CdPbS2 [P-4m2, tetragonal] by DFT (PBEsol) (remark: without LO-TO splitting) => top zone-centre optical mode 259 1/cm
CsCl-type cesium bromide by DFT (PBEsol) (remark: without LO-TO splitting) => top zone-centre optical mode 69 1/cm [lab value: highest zone-centre phonon = 76.39 cm⁻¹ (measured phonon dispersion)]
TaWC [P3m1, trigonal] by r2SCAN meta-GGA (remark: without LO-TO splitting) => top zone-centre optical mode 662 1/cm
Sc2Al [P6_3/mmc, hexagonal] by PET-OMAD-S (machine-learned potential) (remark: without LO-TO splitting) => top zone-centre optical mode 296 1/cm
HfNbSi [P3m1] by DFT (PBEsol) (remark: without LO-TO splitting) => top zone-centre optical mode 408 1/cm
fluorite-type mercuric fluoride by PET-OMAD-S (machine-learned potential) (remark: without LO-TO splitting) => top zone-centre optical mode 230 1/cm
matlockite-type BaFBr by DFT (PBEsol) (remark: without LO-TO splitting) => top zone-centre optical mode 264 1/cm
Heusler LiPd2Ge, -3% axial strain along [001] at fixed cross-section by PET-MAD-S 1.6 (machine-learned potential) (remark: without LO-TO splitting) => top zone-centre optical mode 418 1/cm
TaCo2Al [P4/mmm, tetragonal] by DFT (PBEsol) (remark: without LO-TO splitting) => top zone-centre optical mode 349 1/cm
barium copper sulfur fluoride (BaCuSF) [P4/nmm, tetragonal] by DFT (PBEsol) (remark: without LO-TO splitting) => top zone-centre optical mode 298 1/cm
zinc-blende beryllium selenide [F-43m, cubic] by DFT (PBEsol) (remark: without LO-TO splitting) => top zone-centre optical mode 510 1/cm [lab value: BeSe (F-43m): highest zone-centre phonon = 501 cm⁻¹ (film, Raman scattering)]
Li2AgIn [F-43m, cubic] by PET-OMAD-S (machine-learned potential) (remark: without LO-TO splitting) => top zone-centre optical mode 352 1/cm
anti-NiAs-type niobium nitride by PET-OMat-S (machine-learned potential) (remark: without LO-TO splitting) => top zone-centre optical mode 642 1/cm
Mg2Si [Fm-3m], -2.25% biaxial strain in the (001) plane, other dimensions held by DFT (PBEsol) (remark: without LO-TO splitting) => top zone-centre optical mode 305 1/cm [lab value: unstrained Mg2Si (Fm-3m): highest zone-centre phonon = 267 cm⁻¹ (at 300 K)]
TaNbC2 [P-3m1, trigonal] by r2SCAN meta-GGA (remark: without LO-TO splitting) => top zone-centre optical mode 619 1/cm
TiMoAl2 [I4/mmm, tetragonal] by DFT (PBEsol) (remark: without LO-TO splitting) => top zone-centre optical mode 347 1/cm
AlB2-type ScB2 [P6/mmm] by DFT (PBE) (remark: without LO-TO splitting) => top zone-centre optical mode 743 1/cm
NbRuAl2 [I-4m2, tetragonal] by SevenNet-0 (machine-learned potential) (remark: without LO-TO splitting) => top zone-centre optical mode 294 1/cm
rock-salt potassium fluoride by AM05 (remark: without LO-TO splitting) => top zone-centre optical mode 170 1/cm [lab value: highest zone-centre phonon = 185.8 cm⁻¹]
HgMgS2 [R3m, rhombohedral] by PET-OMAD-S (machine-learned potential) (remark: without LO-TO splitting) => top zone-centre optical mode 327 1/cm
β-tin, (001)-plane biaxial strain: +2.4% by WC (remark: without LO-TO splitting) => top zone-centre optical mode 119 1/cm [lab value: unstrained Sn (beta-Sn, body-centred tetragonal, I41/amd): highest zone-centre phonon = 125.1 cm⁻¹ (300 K, Raman scattering)]
cubic zinc telluride, under an applied pressure of 4.5 GPa by DFT (PBEsol) (remark: without LO-TO splitting) => top zone-centre optical mode 206 1/cm [lab value: ZnTe (zinc blende, F-43m) at ambient pressure: highest zone-centre phonon = 177 cm⁻¹ (single crystal, 300 K, off-resonance Raman)]
AlB2-type tantalum diboride [P6/mmm, hexagonal], under an applied pressure of 3 GPa by DFT (PBEsol) (remark: without LO-TO splitting) => top zone-centre optical mode 830 1/cm
NaNCO [R3m, rhombohedral], under an applied pressure of 8 GPa by DFT (PBEsol) (remark: without LO-TO splitting) => top zone-centre optical mode 2350 1/cm
hexagonal lanthanum oxysulfide, under an applied pressure of 6 GPa by DFT (PBEsol) (remark: without LO-TO splitting) => top zone-centre optical mode 419 1/cm
CaCu5 [P6/mmm, hexagonal] by DFT (PBEsol) (remark: without LO-TO splitting) => top zone-centre optical mode 269 1/cm
rhombohedral KNbO3 [R3m] by DFT (PBEsol) (remark: without LO-TO splitting) => top zone-centre optical mode 568 1/cm [lab value: highest zone-centre phonon = 600 cm⁻¹ (A1(TO) frequency)]
MoSi2-type Ti2Pd [I4/mmm] by MACE-MPA-0 (machine-learned potential) (remark: without LO-TO splitting) => top zone-centre optical mode 322 1/cm
rock-salt sodium fluoride [Fm-3m, cubic], uniaxial strain ε = -1% along [110] by DFT (PBEsol) (remark: without LO-TO splitting) => top zone-centre optical mode 255 1/cm [lab value: unstrained NaF (Fm-3m): highest zone-centre phonon = 250.5 cm⁻¹]
NaYS2 [R-3m], at 1 GPa by DFT (PBEsol) (remark: without LO-TO splitting) => top zone-centre optical mode 277 1/cm [lab value: NaYS2 (R-3m) at ambient pressure: highest zone-centre phonon = 279 cm⁻¹ (powder, Raman)]
WTaAl2 [P4/mmm] by r2SCAN meta-GGA (remark: without LO-TO splitting) => top zone-centre optical mode 332 1/cm
Si2GeSn [Pmm2, orthorhombic], (001)-plane biaxial strain: +1.5% by DFT (PBEsol) (remark: without LO-TO splitting) => top zone-centre optical mode 433 1/cm